Calculated properties

Cu3Al3VO8 (R-3m, No. 166) by PBE+U → largest spin moment on one atom 1.810 μB
ordered H2Mg0.5Zn0.5O2 (C2/m, No. 12), +0.75% [010] uniaxial strain by PET-OMat-S+D3(BJ) (machine-learned potential) → energy relative to the unstrained cell 0.191 meV/atom, uniaxial stress, positive in tension 1.004 GPa
InGaAlAs3 (P3m1, No. 156) by HSE06 → theoretical band gap 1.04 eV
Li2NbOsO6 (R3, No. 146), (0001) plane strained biaxially by +2.4% by LDA → lattice constant a 5.188 Å, lattice constant c 13.22 Å, density 6.355 g/cm³, mean distance to the nearest neighbour 1.951 Å, shortest distance from Li to its first shell of neighbours 2.048 Å, longest distance from Li to its first shell of neighbours 2.075 Å
Co3Ge2S2 (R-3m, No. 166) by PBE → density of states within about 0.2 eV of the Fermi level 0.522 states/eV per atom, spin polarisation near the Fermi level 34.39 %, largest spin moment on one atom 0.264 μB
rhombohedral divanadium trioxide by LDA → magnetic moment 0.00 μB per atom
VHfCN (P4/mmm, No. 123) by PBEsol → bulk modulus 280 GPa
SnGa4Se7 (Pc, No. 7), +0.5% [001] uniaxial strain by r2SCAN → longest distance from Sn to its first shell of neighbours 3.088 Å, mean transverse strain -0.100 %
GaAlO3 (R-3, No. 148), R-3 ordering, 62% unlike pairs by PBEsol → energy relative to the R32 order with 75% unlike pairs 5.194 meV/atom
ordered GaAs0.5Sb0.5 (P3m1, No. 156), (0001) plane strained biaxially by +2% by PBE+D3(BJ) → volume 26.7 Å³ per atom
NiAs-type chromium(II) telluride, treated as non-magnetic by PW91 → density of states within about 0.4 eV of the Fermi level 1.040 states/eV per atom
InGaNSb (P3m1) by PET-OMat-S (machine-learned potential) → elastic constant C11 76.37 GPa, elastic constant C12 38.27 GPa, elastic constant C13 16.32 GPa, elastic constant C33 98.57 GPa, elastic constant C44 -1.71 GPa
Mg2H2O3, sheet, +0.75% biaxial strain in its plane by PBEsol (remark: without LO-TO splitting) → highest zone-center phonon 3836 cm⁻¹
ordered Si0.5Ge0.5 (Ama2, No. 40), +1.6% strain along the [100] axis, no transverse cell relaxation by PET-MAD-S 1.6 (machine-learned potential) (remark: without LO-TO splitting) → highest zone-center phonon 461 cm⁻¹; vs experiment: Si0.5Ge0.5 (diamond-type random alloy, Fd-3m): highest zone-centre phonon = 490 cm⁻¹ (film, 300 K, Raman scattering)
Pt2BeGa (Fm-3m, No. 225) by WC → formation energy -0.56 eV per atom
hematite (diiron trioxide) by PBE → density 5.214 g/cm³, mean distance to the nearest neighbour 1.915 Å, lattice constant a 5.041 Å, lattice constant c 13.87 Å, mean distance from the Fe site to its 6 nearest neighbours 2.045 Å; vs experiment: density = 5.2 g/cm³ (hematite, 293 K), a = 5.036, c = 13.751 Å (corundum-type alpha, hexagonal setting, powder XRD)